Calculated properties

| compound | symmetry | case | method | remark | result | experiment |
|---|---|---|---|---|---|---|
| tetragonal W2Nb2Si7Ge | I4mm, no. 107 | - | PET-MAD-S 1.6 (machine-learned potential) | without LO-TO splitting | highest zone-center phonon frequency 406 cm-1 | - |
| tetragonal BaCu2SiS4 | I-42m, no. 121 | at the lattice parameters of SrCu2SiS4 | r2SCAN | - | lowest optical phonon at the zone centre (negative if imaginary) 61.15 cm⁻¹; mean electronic relative permittivity 6.564; long-wavelength refractive index (mean over directions) 2.562 | - |
| Co2FeAl | P4/mmm | - | r²SCAN+SOC | - | density of states within about 0.2 eV of the Fermi level 0.245 states/eV per atom; largest spin moment on one atom 2.937 μB; largest orbital moment on one atom, in size 0.041 μB | CoFe0.5Al0.5 (Pm-3m): ordered moment = 2.68 μB (film, 10 nm, for Fe, 300 K, XMCD sum rules) |
| cubic Cs2KMoF6 | Fm-3m, no. 225 | - | HSE06 | - | density 4.277 g/cm³; mean distance to the nearest neighbour 2.356 Å; lattice constant a 9.282 Å; mean distance from F to its nearest neighbour 2.055 Å | density = 4.32 g/cm³ (elpasolite, powder), a = 9.21 Å (elpasolite, powder diffraction) |
| B4N3P | P3m1 | - | PBEsol | - | bulk modulus 253 GPa | - |
| orthorhombic SrLaAuSTe2 | Cmcm, no. 63 | +1.6% biaxial strain parallel to (001) | HSE06 | - | calculated band gap 1.4 eV | - |
| tetragonal AlB4N5 | I-4m2, no. 119 | under an applied pressure of 2.5 GPa | PET-MAD-S 1.6 (machine-learned potential) | - | mean lattice thermal conductivity at 300 K 288.4 W/(m K); lattice thermal conductivity across the c axis at 300 K 356.5 W/(m K); mean lattice thermal conductivity at 300 K with a single isotope of each element 341.7 W/(m K) | - |
| MgCdHgTe3 | P-4m2 | - | HSE06 | - | calculated smallest direct gap 1.377 eV | - |
| tetragonal Ti3Mo2Al | P4/mmm, no. 123 | - | r2SCAN | - | density of states within about 0.4 eV of the Fermi level 0.961 states/eV per atom | - |
| rhombohedral VTiCN | R3m, no. 160 | under an applied pressure of 5 GPa | r²SCAN+rVV10 | - | density of states within about 0.2 eV of the Fermi level 0.400 states/eV per atom; mean Fermi velocity 4.483 10⁵ m/s | - |
| In2GaAsSb2 | P-4m2 | at 8 GPa | PBEsol | - | volume 27 Å³/atom | - |
| cubic Ti3Si | Pm-3n, no. 223 | - | r2SCAN | - | lowest optical phonon at the zone centre (negative if imaginary) 167.4 cm⁻¹ | - |
| monoclinic TaHfSe4 | P2/m, no. 10 | - | HISS | - | calculated band gap 0.0 eV | - |
| trigonal Hg3Zn5S7Se | P3m1, no. 156 | - | PBEsol | without LO-TO splitting | highest zone-center phonon frequency 333 cm-1 | - |
| tetragonal Pb4SSe2Te | P4/mmm, no. 123 | - | HISS | - | calculated band gap 0.6 eV | - |
| tetragonal CaRh2GaGe | I4mm, no. 107 | - | r²SCAN+D3(BJ) | - | volume 18 Å³/atom | - |